At the HSE level, the beryllium mercury zinc selenide Be3HgZn3Se7 in #160 shows a density of 5.459 g/cm³, a mean distance to the nearest neighbour of 2.327 Å, a lattice constant a of 3.895 Å, a lattice constant c of 67.83 Å and a mean distance from the Se site to its first shell of neighbours of 2.381 Å.
According to revTPSS, Ge2TeS3 in #5 (under uniaxial strain of +1% in the [010] direction, other dimensions fixed) has a calculated band gap of 1.4 eV.
According to HSE12s, SmLa2O4Cl in P4/mmm has a calculated band gap of 0.0 eV.
At the DFT-LDA level, ZrCuAl in Imma (remark: doubtful: it includes the strain energy of another functional's geometry) shows a formation energy of -0.4 eV/atom.
According to PET-OMat-S (machine-learned potential), the zirconium titanium vanadium nitride ZrTiVN3 in #156 (-4.5% isotropic strain within the (11-20) plane) has an energy relative to the unstrained cell of 62.20 meV/atom and a mean in-plane stress, positive in tension of -23.32 GPa.
According to GLLB-SC, InGaP2 in P3m1 has a mean electron effective mass of 0.12 m_e. In the lab, InGaP2 (alloy, F-43m) shows an electron mass of 0.092 m_e (film, optically detected cyclotron resonance).
At the PET-OMat-S (machine-learned potential) level, NiFe3O6 in Cmmm (-1.5% uniaxial strain along [001]) shows an energy relative to the unstrained cell of 1.657 meV/atom and a uniaxial stress, positive in tension of -3.200 GPa.
At the GGA-PBEsol level, Mn2Rh5Cu intermetallic in #139 (at p = 16 GPa) (remark: not the ground state) shows a lattice constant a of 5.212 Å, a lattice constant c of 7.202 Å, a density of 11.68 g/cm³, a mean distance to the nearest neighbour of 2.576 Å, a shortest distance from Cu to its first shell of neighbours of 2.576 Å and a longest distance from Cu to its first shell of neighbours of 2.606 Å.
According to r²SCAN, the scandium cobalt tin germanide Sc3CoSn3Ge2 in #189 has a volume of 20 Å³/atom.
At the MACE-MPA-0 (machine-learned potential) level, the strontium calcium fluoride SrCaF4 in #63 shows a volume of 19 Å³/atom.
At the DD-RSH-CAM level, the aluminum titanium oxide Al2Ti2O7 in #15 shows a calculated smallest direct gap of 7.253 eV.
According to GGA-PBEsol, Fe2Co2Ni intermetallic in #160 has a lattice constant a of 2.465 Å, a lattice constant c of 30.53 Å, a density of 8.936 g/cm³, a mean distance to the nearest neighbour of 2.446 Å, a shortest distance from Co to its first shell of neighbours of 2.417 Å and a longest distance from Co to its first shell of neighbours of 2.497 Å.
At the MN15 level, BeMgSi2As4 in #82 (-1% isotropic strain within the (001) plane) shows a calculated band gap of 3.0 eV.
At the TASK level, Al2Ga2SbAs3 in #156 shows a hole mass (harmonic mean over directions) of 0.264 m_e.
According to r²SCAN, Nb4W2CoCu in R-3m has a volume of 16 Å³/atom.
At the HSE level, Ga4AlNP4 in #1 (-0.8% isotropic strain within the (001) plane) shows a longest distance from P to its first shell of neighbours of 2.371 Å and a strain normal to the (001) plane of 0.584 %.
At the GGA-PBEsol level, K2TeI6 in I4/m (on the lattice of K2TeAt6) shows a mean electron effective mass of 0.62 m_e.
At the optPBE-vdW level, Cr2CoGe in P4/mmm shows a volume of 12 Å³/atom.
At the rMS-RPBEl level, InBN2 in P3m1 shows a mean electron effective mass of 0.16 m_e.
At the PET-MAD-S 1.6 (machine-learned potential) level, galena (PbS) in #225 (remark: without LO-TO splitting) shows a highest zone-center phonon frequency of 72 cm-1. Experiment gives it a highest zone-centre phonon of 65.04 cm⁻¹ (300 K, zone-centre TO phonon).
According to PET-MAD-S 1.6 (machine-learned potential), Pb2InPd2RuMg3 in #38 has a formation energy of -0.3 eV/atom.
According to HSE, the copper mercury scandium sulfide Cu2HgSc2S5 in #8 has a calculated band gap of 2.1 eV.
At the r²SCAN level, VSrO2H in #123 shows a net magnetic moment of 0.0 μB/atom.
At the HSE level, AgCuAl2Se4 in Amm2 shows a density of 4.816 g/cm³ and a mean distance to the nearest neighbour of 2.439 Å.